Calculated properties

* Hf2Sn4Nb2O13 (C2): DFT-HSE06 theoretical band gap E_g 2.42 eV
* Nb5Ru4B (Pm): DFT-r2SCAN theoretical band gap E_g 0.00 eV
* ScNb2Pd (F-43m): DFT-r2SCAN theoretical band gap E_g 0.00 eV
* lithium indium thorium nitride (LiInTh₂N₄) (No. 65): DFT-r2SCAN theoretical band gap E_g 0.21 eV
* SrTaCu2As3 (C2/m): DFT-r2SCAN theoretical band gap E_g 0.36 eV
* indium aluminum nitride (InAl₃N₄) (No. 8): G0W0 with spin-orbit coupling theoretical band gap E_g 3.95 eV
* Sc₂MgGeP₄ (No. 166): r²SCAN+rVV10 theoretical band gap E_g 0.00 eV
* Pb5TiO8 (Cccm): DFT-HSE06 theoretical band gap E_g 2.37 eV
* magnesium aluminum nitride (Mg₃Al₃N₅) (No. 1): DD-RSH-CAM theoretical band gap E_g 4.40 eV
* alpha-CF₄ (No. 15): DFT-HSE06 theoretical band gap E_g 11.81 eV
* niobium vanadium sulfide (NbVS₄) (No. 51): DFT-HSE06 theoretical band gap E_g 0.60 eV
* CaCu3O4 (P4/mmm): r²SCAN+U+rVV10 theoretical band gap E_g 0.67 eV
* Ba₂LuO₃(O₂) (No. 12): DFT-r2SCAN theoretical band gap E_g 0.00 eV
* zinc tungsten nitride (ZnWN₂) (No. 186): DFT-HSE06 theoretical band gap E_g 0.39 eV
* copper zinc oxide (Cu₂Zn₃O₄) (No. 29): DFT-r2SCAN theoretical band gap E_g 0.00 eV
* Ga4As3P (I-42m): DD-RSH-CAM with spin-orbit coupling theoretical band gap E_g 1.74 eV; vs experimental value: Ga4As3P (alloy, F-43m): band gap 1.72 eV (film, photoluminescence)